DFT results

Task: estimate the PET-OMat-S (machine-learned potential) result for rock-salt magnesium oxide (+0.75% strain applied along the [111] axis).
Answer: mean atomic volume 9.7 Å3/atom
When unstrained MgO (Fm-3m) is measured, the volume is 9.31 Å³/atom (296 K, diffraction).

Task: estimate the r²SCAN result for SrO (space group P42/mnm).
Answer: mean atomic volume 22.6 Å3/atom
In experiments on SrO (Fm-3m), the volume is 17.19 Å³/atom (298 K, diffraction).

Q: What does PET-OMAD-S+D3(BJ) (machine-learned potential) give for tribromoborane (BBr₃) (space group P6₃/m, #176) (P = 4 GPa)?
A: The mean atomic volume is 22.4 Å3/atom.
In the lab, BBr3 (P63/m) at ambient pressure shows a volume of 30.65 Å³/atom (diffraction).

Task: estimate the GGA-PBEsol result for Co₂Ir₂Rh (space group Cmcm, #63).
Answer: mean atomic volume 12.4 Å3/atom

Task: estimate the r2SCAN+rVV10 result for MoSiTa (space group Cmcm, #63).
Answer: mean atomic volume 15.5 Å3/atom

Task: estimate the HSE result for Ca₃OSi (space group Imma, #74) (-1.2% strain applied along the [010] axis).
Answer: mean atomic volume 20.7 Å3/atom
Measurements on unstrained Ca3OSi (Pnma) find a volume of 20.98 Å³/atom (diffraction).

Task: estimate the GGA-PBEsol result for ordered PbSe₀.₆Te₀.₄ (space group Immm, #71) (P = 1 GPa).
Answer: mean atomic volume 29.8 Å3/atom

Task: estimate the SevenNet-l3i5 (machine-learned potential) result for Au₂Cs₃P₂Rb (space group Pm, #6).
Answer: mean atomic volume 36.1 Å3/atom

Task: estimate the revTPSS result for ordered AlAs₀.₅Sb₀.₅ (space group C222, #21).
Answer: mean atomic volume 26.0 Å3/atom

Q: What does r²SCAN give for Ag₂AuCl₆K₃ (space group C2/m, #12)?
A: The mean atomic volume is 36.9 Å3/atom.

Task: estimate the PET-OMat-S (machine-learned potential) result for ordered AlP₀.₅As₀.₅ (space group Pmc2₁, #26) (+1.5% strain applied along the [100] axis).
Answer: mean atomic volume 22.3 Å3/atom

Task: estimate the PET-OMat-S (machine-learned potential) result for GaHfMgZn (space group Pmmm, #47).
Answer: mean atomic volume 17.8 Å3/atom

Q: What does LC-ωPBE give for lead(IV) sulfide (PbS₂) (space group I4/mcm, #140)?
A: The mean atomic volume is 23.1 Å3/atom.

Task: estimate the PET-MAD-S 1.6 (machine-learned potential) result for AgCdCuS₃SeSn (space group P1, #1) (+3% (010) biaxial strain).
Answer: mean atomic volume 24.1 Å3/atom

Q: What does BEEF-vdW give for stannite copper cadmium tin sulfide?
A: The mean atomic volume is 22.3 Å3/atom.

Q: What does r²SCAN give for rhenium diboride (ReB₂) (space group R3̄m, #166)?
A: The mean atomic volume is 8.9 Å3/atom.
Experimentally, ReB2 (P63/mmc) has a volume of 9.08 Å³/atom (diffraction).

Q: What does MACE-MPA-0 (machine-learned potential) give for AlIr₄Ti₅ (space group P4/mmm, #123)?
A: The mean atomic volume is 15.2 Å3/atom.

Q: What does r²SCAN give for MgCd3S2Se2 (space group Fmm2)?
A: The mean atomic volume is 26.4 Å3/atom.

Task: estimate the PET-OMAD-S (machine-learned potential) result for BaMg3La2 (space group P4/mmm).
Answer: mean atomic volume 32.7 Å3/atom

Q: What does r²SCAN give for H4NF (space group P-43m)?
A: The mean atomic volume is 5.8 Å3/atom.
In the lab, H4NF (P63mc) shows a volume of 10.17 Å³/atom (diffraction).

Q: What does SCAN+rVV10 give for CdMg₂O₃ (space group Immm, #71)?
A: The mean atomic volume is 10.6 Å3/atom.

Task: estimate the EAM (force field) result for AuPt (space group R3̄m, #166).
Answer: mean atomic volume 17.1 Å3/atom

Q: What does rSCAN give for ThCr2Si2-type As₂BaNi₂?
A: The mean atomic volume is 20.0 Å3/atom.

Q: What does SG4 give for SrCa3Rh6Zn2 (space group R3m)?
A: The mean atomic volume is 17.7 Å3/atom.

Q: What does HSE give for Ta5V (space group P-3m1)?
A: The mean atomic volume is 17.3 Å3/atom.

Q: What does MACE-MPA-0 (machine-learned potential) give for BaMgO₈S₂ (space group P3̄m1, #164)?
A: The mean atomic volume is 14.9 Å3/atom.

Q: What does GGA-PBEsol give for BeCu2SnTe4 (space group I-4) (-0.8% uniaxial strain along [100])?
A: The mean atomic volume is 26.3 Å3/atom.

Q: What does DFT-LDA give for LiS₅Se₃ (space group P1, #1)?
A: The mean atomic volume is 20.4 Å3/atom.

Task: estimate the r2SCAN+D3(BJ)-ATM result for Cu2Al2SeSTe2 (space group C2).
Answer: mean atomic volume 23.2 Å3/atom

Task: estimate the r²SCAN result for Bi2O2S (space group Fmmm).
Answer: mean atomic volume 17.7 Å3/atom

Q: What does DFT-LDA give for dititanium nitride (Ti₂N) (space group Pmmn, #59)?
A: The mean atomic volume is 11.9 Å3/atom.
When Ti2N (I41/amd) is measured, the volume is 12.58 Å³/atom (diffraction).

Task: estimate the r²SCAN result for K2Na2MgZn3P4 (space group Fmm2) (+1% uniaxial strain along [100]).
Answer: mean atomic volume 21.7 Å3/atom